compound & symmetry & case & method & remark & theoretical electronic band gap [eV] & lab value \\
\hline
Hf2S2Se4Zr & C2/m & - & DD-RSH-CAM & - & 1.35 & - \\
HfO & P-62m & - & r2SCAN & - & 0.00 & - \\
Br5CaClSbTl & P1 & - & HSE06 & - & 3.38 & - \\
FeNiPt2 & P4/mmm & -0.5% biaxial strain parallel to (001) & r²SCAN+rVV10 & - & 0.00 & - \\
Ca6S8Zr & Fm-3m & - & r²SCAN+rVV10 & - & 2.45 & - \\
epsilon-Ti2N & P42/mnm & -3% biaxial strain in the (110) plane & LDA & - & 0.00 & - \\
Co3Fe2Mn & P4/mmm & +2.4% biaxial strain parallel to (110) & PBEsol & - & 0.00 & - \\
KLi2Cu3P2 & R-3m & - & r²SCAN+rVV10 & - & 0.26 & - \\
CdMg2N2 & I4/mmm & - & HSE06 & doubtful & 0.47 & - \\
hexagonal GaP & - & at a pressure of 0.5 GPa & TASK & - & 2.28 & GaP (wurtzite, P63mc): band gap = 2.13 eV (nanostructure, 4 K) \\
CoV2 & I4/mcm & - & LAK & - & 0.00 & - \\
MgTe & R-3m & +1% biaxial strain in the (0001) plane & DD-r²SCANH & - & 3.30 & unstrained MgTe (phase not stated): band gap = 3.49 eV \\
BiLiO8W2 & I-4 & - & SCAN & - & 3.30 & - \\
Ge2Mo2SiTi3W & Amm2 & - & TPSS & - & 0.00 & - \\
SnTe2 & I4/mmm & - & TM & - & 0.00 & - \\
Na4AuIBrCl & P2/m & +0.8% uniaxial strain along [001] & r2SCAN & - & 2.76 & - \\
Hf2LaNaO6 & R3 & - & HSE06 & - & 5.83 & - \\
BaO8TiV2 & P-3m1 & - & DD-r²SCANH & - & 4.76 & - \\
Al6As7B & R3m & - & revPBE0 & - & 1.70 & - \\
BeHg2Zn2Se5 & I-4m2 & -2.4% uniaxial strain along [100] & PBEsol & - & 0.30 & - \\
V2MoO8 & Cmm2 & - & LDA & - & 0.84 & - \\
Pb2AlTaO6 & Fm-3m & - & HSE06 & - & 3.78 & - \\
Hg2Zn3S3Se2 & R3m & - & HISS+SOC & - & 1.22 & - \\
AlGa4P4Sb & Imm2 & (001) plane strained biaxially by -3%, remaining dimensions unchanged & PBEsol & - & 0.29 & - \\